{"formula": "Cd5HgSe2Te4", "sg": "P3m1", "xc": "PET-MAD-S 1.6 (machine-learned potential)", "remark": "without LO-TO splitting", "maximum zone-center phonon frequency (no LO-TO splitting) [cm^-1]": 186}
{"formula": "RbHgCl3", "sg": "Pm-3m", "xc": "PET-MAD-S 1.6 (machine-learned potential)", "remark": "without LO-TO splitting", "maximum zone-center phonon frequency (no LO-TO splitting) [cm^-1]": 235}
{"formula": "CaZrCo5Ni5", "sg": "Cmm2", "xc": "MACE-MPA-0 (machine-learned potential)", "remark": "without LO-TO splitting", "maximum zone-center phonon frequency (no LO-TO splitting) [cm^-1]": 315}
{"formula": "2H-WSe2", "sg": "P63/mmc", "xc": "optB88-vdW", "remark": "without LO-TO splitting", "maximum zone-center phonon frequency (no LO-TO splitting) [cm^-1]": 290, "measured": "highest zone-centre phonon = 310 cm⁻¹ (resonant Raman scattering)"}